elemental sulfur (S) [C2/c, No. 15], external pressure of 2 GPa by rev-vdW-DF2 → V/N 22.3 Å3/atom; vs experiment: S (Fddd) at ambient pressure: volume 25.76 Å³/atom (298 K, diffraction)
BaMgF2 [R-3m, No. 166] by PET-MAD-S 1.6 (machine-learned potential) → V/N 23.7 Å3/atom
Ti2PSb [P6_3/mmc, No. 194], uniaxial strain ∥ [11-20]: -1% by PET-OMat-S (machine-learned potential) → V/N 18.0 Å3/atom
Ni2PdSn2 [P3m1, No. 156], (0001) biaxial strain, ε = +1% by GGA-PBEsol → V/N 16.3 Å3/atom
Sr4Sn3Si [Pmm2], +3% uniaxial strain along [001] by DFT-LDA → V/N 31.5 Å3/atom
Ru7Pt [Fmm2, No. 42], uniaxial strain ∥ [010]: +2% by PET-MAD-S 1.6 (machine-learned potential) → V/N 13.9 Å3/atom
SiN2 [Pa-3, No. 205], (001) biaxial strain, ε = -1.2% by SCAN+rVV10 → V/N 7.1 Å3/atom
ZrCuAl [P-62m, No. 189] by HSE → V/N 16.6 Å3/atom
TiCo2Al2 [R3m, No. 160] by EAM (force field) (remark: doubtful: it relaxed to a cell whose proportions differ from the given one's by over 8%) → V/N 14.6 Å3/atom
HfRu3C [Pm-3m, No. 221], (110) biaxial strain, ε = -1.6% by SevenNet-l3i5 (machine-learned potential) → V/N 13.5 Å3/atom
La3BiSe2 [P-3m1, No. 164] by r²SCAN → V/N 31.1 Å3/atom
LaPdAl [C2/m] by GGA-PBEsol → V/N 22.4 Å3/atom
C2N2Te3 [Pnma, No. 62], external pressure of 2 GPa by rVV10 → V/N 23.1 Å3/atom
Sr3SnHf2O9 [P4/mmm, No. 123], external pressure of 1.5 GPa by GGA-PBEsol → V/N 13.5 Å3/atom
Ba2TlNbO6 [R-3, No. 148], uniaxial strain ∥ [0001]: -0.8% by r²SCAN → V/N 14.9 Å3/atom
AlAsSSe3 [P1, No. 1], uniaxial strain ∥ [010]: -0.8% by PET-MAD-S 1.6 (machine-learned potential) → V/N 26.8 Å3/atom
RbVBr3 [P6_3/mmc, No. 194], uniaxial strain ∥ [1-100]: -1.5% by MACE-MPA-0 (machine-learned potential) → V/N 32.5 Å3/atom; vs experiment: unstrained RbVBr3 (P63/mmc): volume 29.85 Å³/atom (diffraction)
ZrHfSnSe6 [P3m1, No. 156] by rev-vdW-DF2 → V/N 25.5 Å3/atom
Rh2Cu3Pt3 [C222] by r2SCAN+SOC → V/N 13.6 Å3/atom
C3H3BrO2 [Cmc21], at 3 GPa by r2SCAN+D3(BJ) → V/N 10.2 Å3/atom; vs experiment: C3H3BrO2 (Cmc21) at ambient pressure: volume 12.60 Å³/atom (291 K, diffraction)
Ag2CaGe [Fm-3m, No. 225] by HSEsol → V/N 19.3 Å3/atom
WMo6 [C2/m, No. 12], (001) biaxial strain, ε = -0.8% by PET-OMat-S (machine-learned potential) → V/N 15.7 Å3/atom
CsCl-type MnPd, (111) biaxial strain, ε = -2% by HSE (remark: not the ground state) → V/N 15.2 Å3/atom; vs experiment: unstrained MnPd (Pm-3m): volume 15.63 Å³/atom (diffraction)
A15 V3Pt [Pm-3n], -2% biaxial strain in the (001) plane by GGA-PBEsol → V/N 13.1 Å3/atom; vs experiment: unstrained V3Pt (Pm-3n): volume 13.95 Å³/atom (diffraction)
SmFe2C2 [I4/mmm, No. 139], (100) biaxial strain, ε = -1.5% by GGA-PBEsol → V/N 11.3 Å3/atom
Sc4PtNi2Ga [R-3m, No. 166] by GGA-PBEsol → V/N 16.6 Å3/atom
AuO [P21/c] by GGA-PBEsol → V/N 14.5 Å3/atom
Sr4MgS5 [I4/mmm] by GGA-PBEsol → V/N 25.1 Å3/atom
MgAl2Se4 [P-42m], P-42m order by HSE → V/N 25.3 Å3/atom
hafnium dioxide (HfO2) [P4_2/nmc, No. 137] by GGA-PBEsol → V/N 11.0 Å3/atom; vs experiment: HfO2 (P21/c): volume 11.53 Å³/atom (diffraction)
Mo16AgAu [C2/m, No. 12], uniaxial strain ∥ [100]: -1.6% by EAM (force field) → V/N 15.8 Å3/atom
c-boron nitride, (111) biaxial strain, ε = +1% by GGA-PBEsol → V/N 6.0 Å3/atom; vs experiment: unstrained BN (F-43m): volume 5.91 Å³/atom (diffraction)